DFT results

| formula | space group | case | theory | remark | result | experiment |
|---|---|---|---|---|---|---|
| tetragonal SnH₂ | I4/mmm, #139 | - | DFT (LDA) | - | density of states N(E) averaged over approximately E_F ± 0.2 eV 0.222 states/eV per atom; ⟨v_F⟩ 11.06 10⁵ m/s | - |
| cubic Ru₂TiLu | Fm3̄m, #225 | - | vdW-DF | doubtful: it includes the strain energy of another functional's geometry | formation energy referenced to the Pm3̄m phases of LuRu and TiRu 66.01 meV atom⁻¹ | - |
| tetragonal ZrHfCAs | P4/mmm, #123 | - | DFT (PBEsol) | - | c13 50.34 GPa; c33 413.5 GPa; c44 73.53 GPa; polarization-averaged intraband plasma energy 5.537 eV; ω_p (basal plane) 5.503 eV; unscreened plasma frequency along c 5.604 eV | - |
| tetragonal Al₂HgS₄ | I4̄, #82 | - | PET-OMat-S (machine-learned potential) | - | cell volume per atom 23.4 Å³/atom | volume = 22.07 Å³/atom (diffraction) |
| rhombohedral Hf₂CB | R3̄m, #166 | keeping the Hf₂CN lattice | DFT (r2SCAN) | - | ab-plane ρ × λ 8.118 10⁻¹⁶ Ω m²; c-axis resistivity–mean free path product 10.47 10⁻¹⁶ Ω m² | - |
| zinc-blende AlP | - | (001) biaxial strain, ε = -1% | DFT (PBEsol) | - | Voigt–Reuss–Hill shear modulus 45.87 GPa; VRH Young's modulus 117.7 GPa; strain energy per atom 1.660 meV atom⁻¹; mean in-plane stress (negative in compression) -1.307 GPa; Hill-averaged Poisson ratio 0.283 | - |
| CrB-type ScSi | Cmcm | - | PET-OMAD-S (machine-learned potential) | - | heat of formation -0.91 eV per atom | - |
| hexagonal Mo₂CGe | P6̄m2, #187 | - | SevenNet-l3i5 (machine-learned potential) | - | heat of formation -0.10 eV per atom | - |